Computed values

HSEsol gives RhTi3 (space group Fm-3m, #225) (remark: not the ground state) a net magnetization of 0.8 μB per atom.
HSE06 gives GdMnFeSi2 (space group I-4m2) a net magnetization of 2.7 μB per atom.
PBEsol predicts that PtRhCu2 (space group Fm-3m) has a net magnetization of 0.2 μB per atom.
HSE12 predicts that NiCoLaP2 (space group I-4m2, #119) (under biaxial strain of +2% in the (001) plane) (remark: doubtful: it relaxed to a cell whose proportions differ from the given one's by over 8%) has a net magnetization of 0.4 μB per atom.
r2SCAN predicts that SnMnN2 (space group I-42d, #122) (remark: not the ground state) has a net magnetization of 1.2 μB per atom.
HSE06 predicts that Ni2Ge3O8 (space group C2/m, #12) has a net magnetization of 0.3 μB per atom.
PBEsol predicts that Cu3Au-type Pt3Cr (+2.25% (110) biaxial strain, out-of-plane dimension fixed) has a net magnetization of 0.7 μB per atom. In the lab, unstrained Pt3Cr (Cu3Au type, Pm-3m) shows a saturation moment per atom of 0.545 μB (0 K, ordered state).
HISS predicts that Pt2CoMn9 (space group P-3m1, #164) (remark: not the ground state; doubtful: the run may have ended in a false, metastable or unconverged electronic or spin state) has a net magnetization of 0.9 μB per atom.
HISS gives In3Fe (space group P42/mnm, #136) (cell parameters taken from RuIn3) a net magnetization of 0.7 μB per atom.
PBEsol gives cubic perovskite FeSrO3 (space group Pm-3m, #221) (uniaxial [001] strain of +3%) a net magnetization of 0.7 μB per atom. When unstrained FeSrO3 (Pm-3m) is measured, the saturation moment per atom is 0.7 μB (in a saturating field, 4 K, pulsed-field magnetization along [111]).
r2SCAN gives Ag3PdTi4 (space group P4/mmm, #123) (cell parameters taken from Sc4PdAg3) a net magnetization of 0.7 μB per atom.
PBEsol predicts that L12 Ni3Pt (under biaxial strain of +2% in the (110) plane) has a net magnetization of 0.6 μB per atom. As measured, unstrained Ni3Pt (Cu3Au type, Pm-3m) has a saturation moment per atom of 0.415 μB (0 K, ordered state).
PBEsol+SOC gives TiTa4CN4 (space group P3m1, #156) a net magnetization of 0.1 μB per atom.
LDA predicts that VMnInBr6 (space group P312, #149) has a net magnetization of 0.8 μB per atom.
rMS-RPBEl gives V2ZrS3Se3 (space group P3m1, #156) a net magnetization of 0.2 μB per atom.
PBEsol gives Mg2RuPtCu4 (space group I4/mmm) a net magnetization of 0.0 μB per atom.
PBEsol+SOC predicts that VMnInH6 (space group P312, #149) has a net magnetization of 0.1 μB per atom.
PBEsol+SOC gives Mn2As (space group P4/nmm, #129) (uniaxial [100] strain of +3%) a net magnetization of 2.0 μB per atom.
PBEsol gives VYOSe2 (space group C2/m, #12) (at a pressure of 10 GPa) a net magnetization of 0.4 μB per atom.
HSE06+D3(BJ) gives CuSeO3 (space group P-1, #2) (cell parameters taken from AgSeO3) a net magnetization of 0.2 μB per atom. In the lab, unstrained CuSeO3 (Pnma) shows a saturation moment per atom of 0.16 μB (powder, SQUID magnetometry in 1 T).
rVV10 gives LiMn3S4F2 (space group P-3m1) a net magnetization of 1.2 μB per atom.
PBEsol+SOC gives RuW (space group Pm-3m, #221) (cell parameters taken from TiRu) (remark: doubtful) a net magnetization of 0.3 μB per atom.
vdW-DF predicts that MnAuGa (space group P63/mmc) has a net magnetization of 1.2 μB per atom.
r²SCAN+rVV10 gives L12 Pd3Cr (space group Pm-3m, #221) (uniaxial [001] strain of -1%) a net magnetization of 0.0 μB per atom.
r2SCAN predicts that InCoPt2 (space group P4/mmm, #123) has a net magnetization of 0.5 μB per atom.
HSE12s predicts that MnMgO2 (space group P4/mmm, #123) (remark: not the ground state) has a net magnetization of 1.2 μB per atom.
r2SCAN gives InRh2Fe (space group P4/mmm, #123) (uniaxial [100] strain of -3%) a net magnetization of 1.2 μB per atom.
LDA (VWN) predicts that AgRu2Mg3 (space group P4/mmm, #123) has a net magnetization of 0.2 μB per atom.
TM predicts that Cu3V (space group Pm-3m, #221) has a net magnetization of 0.8 μB per atom.
PBEsol+U gives CrRb2F5 (space group P4/mmm, #123) (under biaxial strain of +3% in the (001) plane) a net magnetization of 0.0 μB per atom.
r2SCAN predicts that SnMn2Sr2Ge (space group Imma, #74) (remark: not the ground state) has a net magnetization of 1.6 μB per atom.
BLYP+U+SOC gives ZrNiF6 (space group Fm-3m, #225) a net magnetization of 0.2 μB per atom.